First-principles data

At the DFT (PBEsol) level, C40 chromium disilicide shows a K0 of 211 GPa. When it is measured, the bulk modulus is 172 GPa (single crystal).

According to DFT (PBEsol), TiRu (Pm-3m, No. 221) (same cell size and shape as HfRu) has a K0 of 110 GPa.

According to DFT (PBEsol), Y2LuB6 (R-3m, No. 166) has a K0 of 177 GPa.

According to DFT (PBEsol), gallium antimonide (+0.75% (110) biaxial strain) has a K0 of 49 GPa. Measurements on unstrained GaSb (F-43m) find a bulk modulus of 56.35 GPa (298 K, ultrasonic wave velocities).

At the DFT (PBEsol) level, cubic perovskite potassium zinc fluoride (under an applied pressure of 3 GPa) shows a K0 of 94 GPa. Measurements on KZnF3 (perovskite, Pm-3m) at ambient pressure find a bulk modulus of 79.97 GPa (295 K, adiabatic, ultrasonic pulse).

At the DFT (PBEsol) level, GaAlSb2 (P-4m2, No. 115) shows a K0 of 53 GPa.

At the DFT (PBEsol) level, cubic Laves phase lanthanum dialuminide shows a K0 of 72 GPa. As measured, it has a bulk modulus of 69 GPa.

According to DFT (PBEsol), alpha-quartz beryllium fluoride (P3_121, No. 152) has a K0 of 18 GPa. Measurements on BeF2 (amorphous) find a bulk modulus of 19 GPa (adiabatic).